With r²SCAN, we obtain for Al4CO4 (Cmc21) a volume of 12 Å³/atom. In experiments on Al4CO4 (Cmc21), the volume is 12.46 Å³/atom (diffraction). With AM05, we obtain for antiperovskite La3InO a N(E) within ~0.4 eV of E_F of 0.720 states/eV per atom. With PBEsol, we obtain for Ga substituting for Sn in Na2MnSnSe4 (I-4) (1 in 4) a ΔE_sub of -0.4 eV. With PBEsol, we obtain for the (11-20) face of ordered GeSe0.5Te0.5 (R3m) (8.2 Å thick film) an ionisation energy of 4.7 eV. With r²SCAN, we obtain for the (001) surface of LuPO4 (I41/a) (13.7 Å film) a specific surface energy of 0.9 J/m². With LDA, we obtain for the (100) face of Au2CuIn (I4/mmm) (4.2 Å thick film) (remark: doubtful: it includes the strain energy of another functional's geometry) a specific surface energy of 1.3 J/m². Calculations on the (001) face of SrMgGe (Pnma) (16.9 Å thick film) with r²SCAN yield an ionisation energy of 2.2 eV. Calculations on ordered Cd0.25Mg0.5Zn0.25Te (Pmm2) with HSE06 yield an electron band mass of 0.15 m_0. Calculations on ZnSb2 (P21/c) with r²SCAN yield a volume of 31 Å³/atom. Calculations on the (010) face of La3Rh2In3 (C2/m) (9.6 Å thick film) with HSEsol yield a theoretical energy gap of 0.0 eV. Calculations on TiAl3Cu (Cm) with r²SCAN yield a N(E) within ~0.4 eV of E_F of 0.581 states/eV per atom. Calculations on Ta3C2 (R-3c) with PBEsol yield a volume of 13 Å³/atom.